Computed values

Ga2CaI4 [C2/m] | DD-RSH-CAM with spin-orbit coupling | computed electronic band gap: 2.83 eV
Mg2In2S5 [P-3m1] | HSE | computed electronic band gap: 2.09 eV
SrLaBr5 [P21/m] | HSE | computed electronic band gap: 4.08 eV
K3TlF4 [Fmm2] | r²SCAN | computed electronic band gap: 4.50 eV
Sn6RhLu2 [Cmmm] | r²SCAN | computed electronic band gap: 0.00 eV
SrTeO3 (strontium tellurite) [P1] | DD-r2SCANH with spin-orbit coupling | computed electronic band gap: 6.26 eV
YPO4 [Cmcm] | HSE | computed electronic band gap: 6.44 eV; vs observed: YPO4 (I41/amd): optical gap 8.55 eV (powder, 7 K, exciton peak in VUV luminescence excitation spectrum)
Na2O [Fm-3m] | HSE | computed electronic band gap: 3.55 eV
ordered Hf0.5Ti0.5Cl2 [Cm] | HSE | computed electronic band gap: 1.29 eV
Zn2CaN2 [P-3m1] | DD-RSH-CAM with spin-orbit coupling | computed electronic band gap: 2.10 eV; vs observed: band gap 1.8 eV (trigonal P-3m1, powder, 300 K, diffuse reflectance)
GeF3 [R-3] | DD-r2SCANH with spin-orbit coupling | computed electronic band gap: 7.97 eV
CaPtSn [Pnma] | r2SCAN+rVV10 | computed electronic band gap: 0.00 eV